Computed values

FeSbSe (P21/c) by r2SCAN -> bulk modulus 117 GPa
kesterite-type Cu2ZnGeTe4, Cl_i by the study of a defect (r2SCAN, against HSE06's band edges) -> defect's formation energy in mid-gap, under the growth that favours it 2.73 eV, interstitial's formation energy in mid-gap, from its element 1.22 eV
Cs6PdSn2 (R-3m, #166), non-spin-polarized by r2SCAN -> formation energy -0.13 eV per atom
Ag16HgCd7Si8S32 (Cm, #8) by r2SCANh -> net magnetic moment 0.00 μB per atom
ZnBeGe2N4 (I-4, #82), Pt_Ge by the study of a defect (r2SCAN, against HSE06's band edges) -> defect's formation energy in mid-gap, under the growth that favours it 7.09 eV, defect's formation energy in mid-gap on its cheapest site, under the growth that favours it 7.04 eV
SrSc2O (R-3m, #166), (11-23) surface by r2SCAN -> surface energy 0.43 J/m²
BiSiTe3 (P-31m, #162), (0001) surface by DD-RSH-CAM, as a correction to r2SCAN+rVV10 -> electron affinity by DD-RSH-CAM 4.03 eV, ionisation energy by DD-RSH-CAM at the most stable face 4.98 eV
Gd2Si (I4/mcm) by r2SCAN -> formation energy -0.63 eV per atom
Ca5Si2N6 (C2/c, #15) by r2SCAN+rVV10 -> volume 14.0 Å³ per atom [experiment: Ca5Si2N6 (C2/m): volume 14.34 Å³/atom (293 K, diffraction)]
Sc3Sn (P6_3/mmc, #194), (10-11) surface by r2SCAN -> surface energy 1.34 J/m²
Na2Ga2GeS6 (Fdd2, #43) by HSE06 -> calculated least direct gap 3.85 eV, calculated band gap with spin-orbit coupling 3.85 eV [experiment: band gap 3.1 eV (orthorhombic)]
Nb3GeN (Cmcm) by r2SCAN -> formation energy -0.84 eV per atom
Co2Mn3O8 (Pmn2_1, #31) by r2SCAN -> formation energy -1.81 eV per atom
NaBaRhH6 (F-43m, #216), Ca_Na by the study of a defect in HSE06 (with r2SCAN's lattice and size correction) -> defect's deepest level by HSE06, from the nearer band edge 0.17 eV, dopant donor level below the conduction-band bottom, by HSE06 0.17 eV
SiAs4Se8 (F-43m, #216), neutral V_Se by r2SCAN+rVV10 -> change of the net moment by a vacancy 0.00 μB
CaHf3N4 (R-3m, #166), pH: 7 by a Pourbaix diagram (r2SCAN, with tabulated energies of ions and oxides) -> driving force to decompose in water at pH 7 and 0 V 1.73 eV per atom, share of its atoms other than O and H that dissolve or leave as gas at pH 7 and 0 V 62 %, volume of the solids with oxygen that it turns into at pH 7 and 0 V, over its own 1.1
ScGa3N4 (Cm, #8) by r2SCAN+rVV10 -> shear modulus 79 GPa, Young's modulus 206 GPa
calcium ferrite-type SrSc2O4 by PBEsol -> formation energy -3.44 eV per atom
AsPO5 (P2_12_12_1, #19) by r2SCAN -> density 3.92 g/cm³, energy above competing phases -76 meV/atom, cohesive energy 4.67 eV/atom
sphalerite-type CdSe, (110) surface by r2SCAN -> ionization potential 5.96 eV [experiment: CdSe (wurtzite, P63mc): ionisation energy 6.62 eV ((110) face, photothreshold)]
CaGe (Cmcm) by r2SCAN+rVV10 -> density 3.85 g/cm³, energy above competing phases -49 meV/atom, cohesive energy 3.91 eV/atom, states at Fermi level 0.35 per eV per atom
Y8Rh5C12 (C2/m), (310) surface by r2SCAN -> surface energy 1.68 J/m²
CsInTe (Pnma) by r2SCAN+rVV10 -> density 4.98 g/cm³, energy above competing phases 75 meV/atom, cohesive energy 2.78 eV/atom
inverse spinel Zn2SnO4 (Imma, #74), Zn_i by the study of a defect (r2SCAN, against HSE06's band edges) -> defect's formation energy in mid-gap, under the growth that favours it -0.29 eV, interstitial's formation energy in mid-gap, from its element -0.76 eV